First-principles data

| formula | space group | case | functional | remark | result | experiment |
|---|---|---|---|---|---|---|
| Fr2NiH4 | I4/mmm | at 4.5 GPa | DFT-PBEsol | doubtful | hole conductivity effective mass (directional harmonic mean) 5.153 m0 | - |
| rubidium sodium manganese oxide (RbNa$_{2}$MnO$_{4}$) | No. 82 | lattice parameters set to RbNa$_{2}$ReO$_{4}$ values | DFT-HSE06 | doubtful | hole conductivity effective mass (directional harmonic mean) 3.575 m0 | - |
| Mg$_{3}$Zn$_{3}$S$_{4}$Se$_{2}$ | No. 156 | uniaxially strained by +2% along [1-100] | DFT-PBEsol | - | hole conductivity effective mass (directional harmonic mean) 0.438 m0; strain energy per atom 1.680 meV atom⁻¹; uniaxial stress (tension positive) 1.291 GPa | - |
| Ba$_{2}$SnTeS$_{6}$ | No. 31 | - | DFT-r2SCAN | - | hole conductivity effective mass (directional harmonic mean) 0.947 m0 | - |
| Mg2PbCl6 | P-31m | - | DFT-r2SCAN | doubtful | hole conductivity effective mass (directional harmonic mean) 1.208 m0 | - |
| calcium lutetium oxide (Ca$_{2}$Lu$_{2}$O$_{5}$) | No. 123 | - | WC | doubtful | hole conductivity effective mass (directional harmonic mean) 1.815 m0 | - |
| gallium hafnium oxide (Ga$_{2}$Hf$_{2}$O$_{7}$) | No. 12 | - | DFT-r2SCAN | - | hole conductivity effective mass (directional harmonic mean) 1.754 m0 | - |
| rhombohedral MoS$_{2}$ | - | +2.25% [11-20]/[0001] shear strain | rev-vdW-DF2 | - | hole conductivity effective mass (directional harmonic mean) 0.752 m0; strain energy per atom 0.508 meV atom⁻¹; stress in shear 0.404 GPa | unstrained MoS2 (2H, P63/mmc): hole mass = 0.8 m_e (in the basal plane, 20 K, ARPES) |
| wolframite-type InTaO$_{4}$ | - | (010)-plane biaxial strain: -2% | DFT-PBEsol | doubtful | hole conductivity effective mass (directional harmonic mean) 2.060 m0 | - |
| 1T-SnSe$_{2}$ | - | (10-10)-plane biaxial strain: -0.75% | r²SCAN+D3(BJ) | - | hole conductivity effective mass (directional harmonic mean) 0.832 m0; strain energy per atom 0.753 meV atom⁻¹; ⟨σ$_{∥}$⟩ (tension positive) -0.581 GPa | - |
| Ca$_{3}$GeO$_{5}$ | No. 215 | (001)-plane biaxial strain: -1.5% | vdW-DF2 | doubtful | hole conductivity effective mass (directional harmonic mean) 2.090 m0 | - |
| strontium selenide (SrSe) | No. 221 | lattice parameters set to BaSe values | MS-B86bl | - | hole conductivity effective mass (directional harmonic mean) 0.443 m0 | - |
| YAlTa2O8 | P2 | - | DFT-PBEsol | - | hole conductivity effective mass (directional harmonic mean) 1.919 m0; median energy of optical transitions 8.257 eV | - |
| LiCa2AgCl6 | R3 | at 2 GPa | vdW-DF | - | hole conductivity effective mass (directional harmonic mean) 3.372 m0 | - |
| C$_{4}$H$_{6}$I$_{2}$N$_{2}$Zn | No. 63 | at a pressure of 4 GPa | MS1 | doubtful | hole conductivity effective mass (directional harmonic mean) 0.712 m0 | - |
| FePTe | No. 14 | - | DFT-PBEsol | doubtful: two programs disagree under PBEsol | hole conductivity effective mass (directional harmonic mean) 1.068 m0 | - |
| NaHS | No. 67 | - | r²SCAN+D3(BJ) | doubtful | hole conductivity effective mass (directional harmonic mean) 1.380 m0 | - |
| Al$_{2}$OTe$_{2}$ | No. 44 | - | DFT-r2SCAN | - | hole conductivity effective mass (directional harmonic mean) 1.310 m0; Hill-averaged shear modulus G$_{H}$ 15.32 GPa; Young's modulus (Voigt–Reuss–Hill average) 36.47 GPa; Poisson's ratio (Voigt–Reuss–Hill average) 0.190; longitudinal wave velocity of the polycrystalline aggregate 3.267 km s⁻¹ | - |
| iron niobium sulfide (FeNb$_{2}$S$_{6}$) | No. 8 | uniaxially strained by -0.8% along [010] | vdW-DF-C09 | doubtful | hole conductivity effective mass (directional harmonic mean) 2.360 m0 | - |
| InSeO3H | P-1 | on the lattice of InSeO3F | DFT-r2SCAN | doubtful | hole conductivity effective mass (directional harmonic mean) 1.552 m0 | - |
| C$_{10}$H$_{10}$Au$_{2}$Cl$_{2}$N$_{2}$S$_{2}$ | No. 2 | - | HSE06+D3 | doubtful | hole conductivity effective mass (directional harmonic mean) 5.773 m0 | - |
| barium strontium titanium oxide (BaSr$_{2}$Ti$_{3}$O$_{9}$) | No. 164 | +2.4% strain along the [11-20] axis, no transverse cell relaxation | mBJ | doubtful: the result may have an error that comes from the set-up or the analysis | hole conductivity effective mass (directional harmonic mean) 1.450 m0 | - |
| InAlWO6 | P-31c | - | DFT-PBEsol | - | hole conductivity effective mass (directional harmonic mean) 1.743 m0 | - |
| magnesium vanadium oxide (MgVO$_{2}$) | No. 12 | - | MS-PBEl | doubtful | hole conductivity effective mass (directional harmonic mean) 2.933 m0 | - |
| ordered In$_{0.5}$Al$_{0.5}$P | No. 115 | at a pressure of 2 GPa | GLLB-SC | - | hole conductivity effective mass (directional harmonic mean) 0.305 m0 | - |
| calcium tin fluoride (Ca$_{3}$SnF$_{2}$) | No. 63 | - | DFT-HSE06 | doubtful | hole conductivity effective mass (directional harmonic mean) 1.549 m0 | - |
| lead magnesium sulfide (Pb$_{3}$Mg$_{2}$S$_{5}$) | No. 139 | - | DFT-r2SCAN | - | hole conductivity effective mass (directional harmonic mean) 0.235 m0 | - |
| molybdenum selenide (MoSe$_{2}$) | No. 187 | at a pressure of 0.5 GPa | revTPSS | - | hole conductivity effective mass (directional harmonic mean) 1.293 m0; median energy of optical transitions 3.820 eV | MoSe2 (phase not stated): hole mass = 0.75 m_e (monolayer, spin-resolved, heavier of two spin-split valence bands) |
| Pb$_{3}$Cd$_{3}$SSe$_{5}$ | No. 156 | - | TPSS | - | hole conductivity effective mass (directional harmonic mean) 0.443 m0 | - |
| Al$_{2}$TeSe$_{4}$ | No. 12 | - | rVV10 | - | hole conductivity effective mass (directional harmonic mean) 0.652 m0; Hill-averaged shear modulus G$_{H}$ 13.42 GPa; Young's modulus (Voigt–Reuss–Hill average) 33.47 GPa; Poisson's ratio (Voigt–Reuss–Hill average) 0.247 | - |
| m-ZrO$_{2}$ | - | +6.75% [100]/[010] shear strain | DFT-HSE06 | doubtful | hole conductivity effective mass (directional harmonic mean) 2.507 m0 | - |
| intermetallic LiLuNiSn | No. 216 | - | MS0 | - | hole conductivity effective mass (directional harmonic mean) 0.270 m0 | - |